aluminum chloride oxide (AlOCl) (Pmmn, No. 59)
functional: vdW-DF2
lattice constant a: 3.235 Å
lattice constant b: 3.655 Å
lattice constant c: 7.998 Å
measured: a = 3.61, b = 3.62, c = 7.67 Å (diffraction, on the paper's own axes)

antimonic oxide (Sb2O5) (C2/c, No. 15)
functional: DFT (PBE)
lattice constant a: 12.879 Å
lattice constant b: 4.902 Å
lattice constant c: 5.521 Å
cell angle β: 103.54 degrees
measured: a = 12.65, b = 4.78, c = 5.42 Å (powder, X-ray diffraction, on the paper's own axes)

intermetallic LuAg2 (I4/mmm, No. 139)
functional: revPBE
lattice constant a: 3.710 Å
lattice constant c: 9.272 Å
measured: a = 3.628, c = 9.113 Å (MoSi2 type)

hcp Gd (P63/mmc)
functional: BEEF-vdW
lattice constant a: 3.646 Å
lattice constant c: 5.858 Å
measured: a = 3.636, c = 5.783 Å

Pb5S2I6 (C2/m, No. 12)
functional: DFT-LDA
lattice constant a: 14.015 Å
lattice constant b: 4.358 Å
lattice constant c: 14.299 Å
cell angle β: 97.96 degrees
measured: a = 14.338, b = 4.437, c = 14.552 Å (single crystal, single-crystal X-ray diffraction, on the paper's own axes)

Na3WO4Cl (P4/nmm)
functional: optB86b-vdW
lattice constant a: 7.504 Å
lattice constant c: 5.327 Å
measured: a = 7.518, c = 5.36 Å (293 K, diffraction)

inverse spinel ferrous orthotitanate (Imma, No. 74)
functional: rVV10
lattice constant a: 5.887 Å
lattice constant b: 6.044 Å
lattice constant c: 8.604 Å

Heusler Rh2MnSn
functional: B3LYP
lattice constant a: 6.349 Å
measured: a = 6.252 Å (L21, 298 K)

cesium cadmium gold sulfide CsCdAuS2 (Cmme, No. 67)
functional: revPBE
lattice constant a: 7.049 Å
lattice constant b: 14.561 Å
lattice constant c: 6.315 Å
measured: a = 6.583, b = 14.055, c = 6.037 Å (diffraction, on the paper's own axes)

titanium nickel antimonide TiNiSb (F-43m, No. 216)
functional: rev-vdW-DF2
lattice constant a: 5.919 Å
measured: a = 5.872 Å (diffraction)

Ba3GeS5 (Pnma, No. 62)
functional: HSEsol
lattice constant a: 11.900 Å
lattice constant b: 9.493 Å
lattice constant c: 8.543 Å
measured: a = 12.053, b = 9.55, c = 8.598 Å (296 K, diffraction, on the paper's own axes)

intermetallic RuIn3 (P42/mnm, No. 136)
functional: B3LYP
lattice constant a: 7.111 Å
lattice constant c: 7.442 Å
measured: a = 7.003, c = 7.247 Å (diffraction)

lithium zinc nitride (LiZnN) (F-43m, No. 216)
functional: revPBE+D3
lattice constant a: 4.819 Å
measured: a = 4.877 Å (C1_b, ordered)

RbBa2P5O15 (Pc, No. 7)
functional: vdW-DF2
lattice constant a: 8.863 Å
lattice constant b: 7.451 Å
lattice constant c: 14.124 Å
cell angle β: 128.39 degrees

Cs2ZnGe3S8 (P21/c, No. 14)
functional: DFT (PBEsol)
remark: it relaxed far from the starting structure
lattice constant a: 7.233 Å
lattice constant b: 16.845 Å
lattice constant c: 15.108 Å
cell angle β: 122.50 degrees

chalcopyrite copper aluminum selenide (I-42d, No. 122)
functional: BLYP
lattice constant a: 5.759 Å
lattice constant c: 11.316 Å
measured: a = 5.617, c = 10.92 Å (chalcopyrite, 298 K)

Ni4B3 (Pnma)
functional: hybrid DFT (HSE06)
lattice constant a: 11.844 Å
lattice constant b: 2.961 Å
lattice constant c: 6.503 Å
measured: a = 11.954, b = 2.982, c = 6.568 Å (diffraction, on the paper's own axes)

zinc selenite (ZnSeO3) (Pbca, No. 61)
functional: DFT (PBEsol)
lattice constant a: 6.205 Å
lattice constant b: 11.932 Å
lattice constant c: 7.269 Å
measured: a = 6.225, b = 11.976, c = 7.188 Å (diffraction, on the paper's own axes)

orthorhombic strontium metaplumbate
functional: AM05
lattice constant a: 6.033 Å
lattice constant b: 8.361 Å
lattice constant c: 5.877 Å
measured: a = 5.952 Å (14 K, powder XRD, on the paper's own axes)

Ba3Ho2P4S16 (Pbcn)
functional: BLYP
lattice constant a: 19.974 Å
lattice constant b: 10.665 Å
lattice constant c: 13.053 Å
measured: a = 19.088, b = 10.248, c = 12.565 Å (293 K, diffraction, on the paper's own axes)

Na3VB6O13 (P212121, No. 19)
functional: vdW-DF3-opt2
lattice constant a: 7.649 Å
lattice constant b: 10.212 Å
lattice constant c: 12.428 Å
measured: a = 7.736, b = 10.188, c = 12.57 Å (273 K, diffraction, on the paper's own axes)

pentaniobium trisilicide (Nb5Si3) (I4/mcm, No. 140)
functional: B3LYP
lattice constant a: 6.618 Å
lattice constant c: 11.992 Å
measured: a = 6.57 Å (α, tetragonal)

disodium ditungstate (Na2W2O7) (Cmce, No. 64)
functional: DFT (PBE)
lattice constant a: 7.282 Å
lattice constant b: 12.123 Å
lattice constant c: 15.060 Å
measured: a = 7.216, b = 11.899, c = 14.716 Å (diffraction, on the paper's own axes)

K3SmAs2S8 (C2/c, No. 15)
functional: revPBE
lattice constant a: 10.813 Å
lattice constant b: 20.111 Å
lattice constant c: 9.405 Å
cell angle β: 118.88 degrees